Calculated properties

Zr3Ni4Bi2Sb2 [I-42m] was studied in DFT-r2SCAN, where its elastic stiffness constant C11 equals 207 GPa, its elastic stiffness constant C12 equals 64.8 GPa, its elastic stiffness constant C13 equals 65.2 GPa, its elastic stiffness constant C33 equals 201 GPa, its elastic stiffness constant C44 equals 58.2 GPa and its elastic stiffness constant C66 equals 62.0 GPa. barium tungstate [#14] (at T = 300 K) was studied in DFT-r2SCAN, where its lattice thermal conductivity along the a axis equals 1.2 W/m-K, its lattice thermal conductivity along the b axis equals 1.5 W/m-K and its κL,c equals 0.95 W/m-K. Experiment gives BaWO4 (I41/a) a thermal conductivity of 2.32 W/(m K) (in the basal plane, at 323 K, by the laser flash method, on a single crystal) and a thermal conductivity of 2.26 W/(m K) (along c, at 323 K, by the laser flash method, on a single crystal).